Compound, Space group, System, Method, Remark, c-axis lattice thermal conductivity at 300 K [W m⁻¹ K⁻¹], measured
ZnGa₄As₄S, "R3m, rhombohedral", -, GGA-PBEsol, doubtful, 16.84, -
rhombohedral tungsten disulfide, -, +2.4% uniaxial strain along [1-100], rev-vdW-DF2, doubtful: two programs disagree under rev-vdW-DF2, 2.967, "unstrained WS2 (P63/mmc): thermal conductivity = 2.9 W/(m K) (along c, 295 K, frequency-domain thermoreflectance)"
CuAu-ordered GaAlN₂, -, +3.38% shear strain between [100] and [001], r2SCAN meta-GGA, doubtful: two programs disagree under PBEsol, 118.7, -
In₄P₂AsSb, "P3m1, trigonal", -, r2SCAN meta-GGA, doubtful, 12.19, -
magnesium mercury zinc sulfide (Mg₂HgZnS₄), "R3m, rhombohedral", -, r2SCAN meta-GGA, doubtful: two programs disagree under PBEsol, 1.005, -
Cd5S4Te, R3m, -, GGA-PBEsol, doubtful, 2.277, -
MgHg2Zn2S5, R3m, -, GGA-PBEsol, doubtful: two programs disagree under PBEsol, 0.764, -
CuAu-type copper indium diselenide, -, -, r2SCAN meta-GGA, doubtful, 7.402, "CuInSe2 (chalcopyrite, I-42d): thermal conductivity = 3.7 W/(m K) (300 K)"
indium gallium antimonide (InGa₂Sb₃), "P6₃mc, hexagonal", -, r2SCAN meta-GGA, doubtful, 9.678, -
AuIn4AlTe8, P-42m, -, r2SCAN meta-GGA, doubtful, 0.435, -
K₂Zn₂PAs, "P6̄m2, hexagonal", -, r2SCAN meta-GGA, -, 1.208, -
hexagonal lithium peroxide, -, +1.6% biaxial strain in the (0001) plane, GGA-PBEsol, doubtful, 3.832, -
PbSi4C5, P3m1, -, r2SCAN meta-GGA, doubtful, 34.59, -
Cd3MgS2Te2, R3m, -, r2SCAN meta-GGA, doubtful: two programs disagree under PBEsol, 2.735, -
gallium(II) sulfide, "R3̄m, rhombohedral", -1.5% uniaxial strain along [0001], r2SCAN+D3(BJ), doubtful: two programs disagree under rev-vdW-DF2, 3.707, "unstrained GaS (P63/mmc): thermal conductivity = 10 W/(m K) (single crystal, in the basal plane, 295 K, steady-state heat flow)"
AgInTe2, I-42d, -, GGA-PBEsol, doubtful, 3.030, "thermal conductivity = 0.015 W/(cm K), or 1.5 W/(m K) (chalcopyrite)"
LuAlCO, "P6₃mc, hexagonal", -, GGA-PBEsol, doubtful, 17.03, -
AlB2N2P, I-4m2, -, r2SCAN meta-GGA, doubtful, 27.66, -
Cd₂Zn₂S₃Te, "P3m1, trigonal", -, GGA-PBEsol, doubtful, 1.030, -
magnesium mercury zinc telluride (Mg₂Hg₃Zn₃Te₈), "P3m1, trigonal", -, r2SCAN meta-GGA, doubtful, 0.811, -
Ga₆AsSb₅, "P3m1, trigonal", -, GGA-PBEsol, "doubtful: the k-mesh, or the interpolation on it, may be too coarse", 15.62, -
SnSi3Ge4, R3m, -, r2SCAN meta-GGA, doubtful, 18.66, -
magnesium boron nitride, "P4/mmm, tetragonal", started as P4/mmm, GGA-PBEsol, doubtful, 10.97, -
aluminum monosulfide, "R3̄m, rhombohedral", -, r2SCAN+D3(BJ), doubtful: two programs disagree under rev-vdW-DF2, 2.848, -
PbSi3Ge4, P3m1, -, r2SCAN meta-GGA, "doubtful; metallic, and in good metals electrons carry most of the heat; the lattice part leaves out scattering by electrons, so may be too high", 4.570, -
GeSi₄C₅, "P3m1, trigonal", -, GGA-PBEsol, doubtful, 112.8, -
gallium aluminum nitride (GaAl₂N₃), "I4/mmm, tetragonal", -2.4% biaxial strain in the (001) plane, r2SCAN meta-GGA, doubtful, 24.11, -
MgHg2STe2, P3m1, -, GGA-PBEsol, doubtful: two programs disagree under PBEsol, 0.674, -
B₃N₂P, "I4̄m2, tetragonal", -, GGA-PBEsol, doubtful, 142.2, -
RbLi2BN2, I4/mmm, -, GGA-PBEsol, doubtful: two programs disagree under PBEsol, 2.381, -
magnesium zinc telluride (Mg₃Zn₄Te₇), "R3m, rhombohedral", -, GGA-PBEsol, doubtful, 5.591, -
CuGePSe, R3m, -, r2SCAN meta-GGA, "doubtful; metallic, and in good metals electrons carry most of the heat; the lattice part leaves out scattering by electrons, so may be too high", 12.90, -